With r²SCAN, we obtain for Sr₂Ir₁₂Si₇ [P6̄] a density of states at the Fermi level with spin-orbit coupling of 0.40 per eV per atom.
Calculations on Zr₄InC₂ [R3̄m] with r²SCAN yield a bulk modulus B_0 of 127 GPa.
Calculations on NbO2 [P-1] with r²SCAN yield a bulk modulus B_0 of 138 GPa. In the lab, NbO2 (distorted rutile (alpha), I41/a) shows a bulk modulus of 236 GPa (single crystal, ultrasonic measurements).
With r²SCAN, we obtain for Pr3Ni4Ge4 [Immm] a wavelength of the dip in reflectivity of 480 nm and a reflectivity at the dip wavelength of 34 %.
With r²SCAN, we obtain for Y3Rh3Zn [Cmcm] a Bader volume averaged over Y sites of 15.9 Å^3, a Bader volume averaged over Rh sites of 25.8 Å^3 and a Bader volume averaged over Zn sites of 16.7 Å^3.
With r²SCAN, we obtain for Ag₃Al₇ [P1̄] a first-neighbor distance r(Al–Al) of 2.76 Å and an Ag–Al nearest-neighbor distance of 2.78 Å.
Calculations on SmCoSb₂ [P4/nmm] with r²SCAN (remark: 4f levels left out) yield a density of states at the Fermi level with spin-orbit coupling of 0.40 per eV per atom.
Calculations on La₃Mg₂Pd₂Si₄ [Immm] with r²SCAN yield a L* (CIELAB colour) of 76, a CIELAB a* (+ red, − green) of 0.00, a CIELAB b* of 0.00 and a C*_ab of 0.00.
With r2SCAN+rVV10, we obtain for CsBiS₂ [R3̄m] an energy separation between the two highest valence bands of 0.65 eV.
With HSE06, we obtain for TeO₃ (tellurium trioxide) [Pna2₁] a calculated smallest valence-to-conduction band separation at the same k-point of 2.79 eV, a calculated fundamental gap including spin–orbit effects of 2.70 eV and a calculated spin-orbit-corrected direct band-gap energy of 2.80 eV. In the lab, TeO3 (R-3c) shows an optical gap of 3.1 eV (at an unstated temperature, by diffuse reflectance).
With r²SCAN, we obtain for Pd₁₂Ag₃Ge [P4/mmm] an atomic volume of 15.3 Å^3/atom.
Calculations on MgAlVS₄ [Imma] with HSE06 yield a calculated smallest valence-to-conduction band separation at the same k-point of 1.69 eV.
With r²SCAN, we obtain for V2RhIr9 [P4/mmm] an optical dielectric constant (real part, 633 nm) of -13 and an ε_2 at 633 nm of 44.
Calculations on NiCu₅Zn₄ [P4/mmm] with r²SCAN yield an optical dielectric constant (real part, 633 nm) of -19 and an ε_2 at 633 nm of 9.3.
Calculations on Pd₆AuZn [C2/m] with r²SCAN yield an average interband ε₂ between 800 and 2500 nm of 48.
With r2SCAN+rVV10, we obtain for K₂BePo₂ [Ibam] an electron band mass of 0.18 mₑ.
With r²SCAN, we obtain for cubic LaCuO₃ a spacing between the uppermost valence band and the next one of like spin of 0.00 eV.
Calculations on SrPbTe₂ [R3̄m] with r2SCAN+rVV10 yield a m_n* parallel to the (001) plane of 0.20 mₑ and an electron mass parallel to the c-axis of 1.5 mₑ.
Calculations on VO₂ (vanadium dioxide) [C2/m] with HSE06 yield a largest sphere-integrated V moment magnitude of 0.78 Bohr magnetons.
With r²SCAN, we obtain for HfPtAl [P-62m] a density of states at the Fermi level with spin-orbit coupling of 0.61 per eV per atom and a cohesive energy per atom with spin-orbit coupling (SOC) of 6.04 eV per atom.
With r²SCAN, we obtain for Ti₂Bi [I4/mmm] an imaginary dielectric function ε_2 (interband only) at 3 eV of 18 and an imaginary dielectric function ε_2 (interband only) at 5 eV of 11.
Calculations on La₄Au₉Al₁₃ [P6̄m2] with r²SCAN yield a reflectance (λ = 450 nm) of 51 %, a reflectance (λ = 550 nm) of 51 %, a reflectance (λ = 633 nm) of 52 % and a reflectance (λ = 650 nm) of 53 %.
With r2SCAN+rVV10, we obtain for La8P3Se4S [R-3m] a bulk modulus B_0 of 77 GPa.
With r²SCAN, we obtain for FeNiRuGe [F-43m] a reflectance (λ = 450 nm) of 53 %, a reflectance (λ = 550 nm) of 58 %, a reflectance (λ = 633 nm) of 49 % and a reflectance (λ = 650 nm) of 49 %.
With r2SCAN shifted to the HSE06 gap, we obtain for SrZr₄(PO₄)₆ [R3̄] an energy at which direct absorption first reaches 1 per micrometre of 6.43 eV, a calculated onset energy in excess of the band gap E_g of 0.01 eV, an energy at which direct absorption first reaches 10 per micrometre of 6.58 eV, a direct absorption coefficient at 589 nm of 0.00 per μm and an ideal solar cell efficiency for a 0.5 μm thick absorber with direct absorption only of 0.0 %.
Calculations on Zr₃FeIr₂Ga₂Al [Cm] with r²SCAN yield a Fe–Al nearest-neighbor distance of 2.48 Å, a Fe–Ga nearest-neighbor distance of 2.49 Å, an Ir–Al nearest-neighbor distance of 2.62 Å and a Zr–Ir nearest-neighbor distance of 2.77 Å.
With r²SCAN, we obtain for Y₄Ru₃Ag [P4/mmm] a volume-normalized absorption cross section of a small nanosphere in water (400–700 nm) of 19 μm²/μm³ and a volume-normalized absorption cross section of a small nanosphere in water (700–1350 nm) of 5.9 μm²/μm³.
With r²SCAN, we obtain for CaCuAl [Pbcm] a Cu–Al nearest-neighbor distance of 2.57 Å and a Ca–Cu nearest-neighbor distance of 2.91 Å.
With r²SCAN, we obtain for Mg2Pt3Zn [Cmmm] a resistivity–mean free path product along the worst axis of 15.3 ×10⁻¹⁶ Ω m².
Calculations on SrPdGaSi₂ [I4̄m2] with r²SCAN yield a magnitude of C_Q(Pd) of 77.2 MHz, a frequency of the uppermost Pd NQR line of 23.2 MHz, an EFG V_zz (Ga) of -4.98 ×10²¹ V/m², a quadrupole asymmetry parameter for gallium of 0.00, a magnitude of C_Q(Ga) of 20.6 MHz and a frequency of the uppermost Ga NQR line of 10.3 MHz.
With r²SCAN, we obtain for HfZr₂Pt [Imm2] a free-carrier plasma energy without interband screening of 4.04 eV, a minimum Drude plasma frequency over polarization directions of 2.89 eV, a lowest plasmon frequency of 13.41 eV, a −Re(ε)/Im(ε) at a wavelength of 633 nm of 0.28, an opaque-surface solar absorptance α_sol of 36 % and a T_vis of a 10 nm film of 23 %.
With HSE06, we obtain for TlAg2InSe4 [I-4] a calculated E_gap of 0.41 eV.